Computed values

At the r²SCAN+rVV10 level, eta-AuSn4 (space group Ccce) shows a volume of 25.0 Å3/atom. Measurements on AuSn4 (Aea2) find a volume of 24.84 Å³/atom (diffraction).